When La4SeS3F4 (Fmm2) is calculated with r2SCAN+D3(BJ), the average high-frequency dielectric constant is 5.374 and the static refractive index n(0) averaged over directions is 2.318.

When LaInO3 (R-3c) is calculated with r2SCAN+D3(BJ), the average high-frequency dielectric constant is 4.489, the static refractive index n(0) averaged over directions is 2.119 and the optical anisotropy Δn (ne − no) is -0.118.

When Ir2Bi2SeS (P21) is calculated with r2SCAN+D3(BJ) (remark: doubtful), the average high-frequency dielectric constant is 19.93 and the static refractive index n(0) averaged over directions is 4.465.

We ran PBEsol on Na3Ag2AuCl6 (C2/m) and found that its average high-frequency dielectric constant is 2.924 and its static refractive index n(0) averaged over directions is 1.710.

We ran r2SCAN on Zn3SSe2 (Cc) and found that its average high-frequency dielectric constant is 6.080 and its static refractive index n(0) averaged over directions is 2.466.

We ran LDA on BaPdO3 (P6_3mc) and found that its average high-frequency dielectric constant is 5.676 and its static refractive index n(0) averaged over directions is 2.382.

When SrTa2S5O (Cm) is calculated with r2SCAN, the average high-frequency dielectric constant is 7.165 and the static refractive index n(0) averaged over directions is 2.677.

When InAsO4 (Cmmm) is calculated with r2SCAN (remark: doubtful), the average high-frequency dielectric constant is 4.475 and the static refractive index n(0) averaged over directions is 2.115.

We ran r2SCAN on LuSc2AlO6 (R3) and found that its average high-frequency dielectric constant is 4.062, its static refractive index n(0) averaged over directions is 2.015 and its optical anisotropy Δn (ne − no) is -0.065.

When TiO2 (C2/m) is calculated with r2SCAN, the average high-frequency dielectric constant is 5.615 and the static refractive index n(0) averaged over directions is 2.370. As measured, TiO2 (phase not stated) has a refractive index of 2.6 (at 1060 nm, 298 K). As measured, TiO2 (rutile, P42/mnm) has an electronic permittivity of 7.37 (weighted mean over directions).

We ran r2SCAN+D3(BJ)-ATM on LaTaO4 (Cmc21) (-1.2% biaxial strain in the (010) plane) and found that its average high-frequency dielectric constant is 4.688 and its static refractive index n(0) averaged over directions is 2.165. Experimentally, unstrained LaTaO4 (monoclinic P21/c) has an electronic permittivity of 4.63 (ceramic, 300 K, infrared reflectivity fit).

When HfTi2GeC4 (P3m1) is calculated with EV93 (remark: doubtful), the average high-frequency dielectric constant is 15.00 and the static refractive index n(0) averaged over directions is 3.873.

We ran HLE16 on Mg2Si2PSb3 (C2) (remark: doubtful) and found that its average high-frequency dielectric constant is 9.618 and its static refractive index n(0) averaged over directions is 3.101.

We ran PBEsol on Ag2GaBSSe3 (P1) ((001) in-plane biaxial strain of +2%) (remark: doubtful) and found that its average high-frequency dielectric constant is 9.174 and its static refractive index n(0) averaged over directions is 3.029.

We ran PBEsol on K2LiSb (R3m) (remark: doubtful) and found that its average high-frequency dielectric constant is 7.385, its isotropic average of the lattice thermal conductivity tensor at 300 K is 1.178 W/m-K, its κL perpendicular to c at 300 K is 1.345 W/m-K, its c-axis κ_lat at 300 K is 0.844 W/m-K, its isotropic average of the lattice thermal conductivity tensor at 300 K in the absence of isotopic disorder is 1.185 W/m-K and its static refractive index n(0) averaged over directions is 2.718.

We ran SG4 on KCdSbBrCl5 (P1) and found that its average high-frequency dielectric constant is 3.342 and its static refractive index n(0) averaged over directions is 1.828.

When SrCd3C4N8 (R-3m) is calculated with PBEsol, the average high-frequency dielectric constant is 4.253, the κL perpendicular to c at 300 K is 3.021 W/m-K, the static refractive index n(0) averaged over directions is 2.062 and the optical anisotropy Δn (ne − no) is 0.652.

We ran r2SCAN+D3(BJ)-ATM on LuInV2O8 (I-4) and found that its average high-frequency dielectric constant is 5.096, its static refractive index n(0) averaged over directions is 2.257 and its optical anisotropy Δn (ne − no) is -0.125.

When ordered LiTe0.75S0.25 (P1) is calculated with r2SCAN+D3(BJ)-ATM (remark: doubtful), the average high-frequency dielectric constant is 9.370 and the static refractive index n(0) averaged over directions is 3.061.

We ran r2SCAN on BeAu2SiS4 (I-4) and found that its average high-frequency dielectric constant is 7.594 and its static refractive index n(0) averaged over directions is 2.756.

We ran r2SCAN on CuAlCl4 (C2) and found that its average high-frequency dielectric constant is 2.878 and its static refractive index n(0) averaged over directions is 1.696.

We ran r2SCAN+D3(BJ) on RbNaMgO2 (C2/c) (under an applied pressure of 20 GPa) and found that its average high-frequency dielectric constant is 2.899 and its static refractive index n(0) averaged over directions is 1.702.

We ran r2SCAN+D3(BJ)-ATM on Ba4SSe3 (Pmmm) and found that its average high-frequency dielectric constant is 4.694 and its static refractive index n(0) averaged over directions is 2.167.

We ran PBEsol+U on ZnTe (remark: doubtful) and found that its average high-frequency dielectric constant is 8.846 and its static refractive index n(0) averaged over directions is 2.974. In experiments on it, the electronic permittivity is 7.3 (cubic, 300 K) and the refractive index is 2.93 (cubic, point group -43m, single crystal, at 690 nm).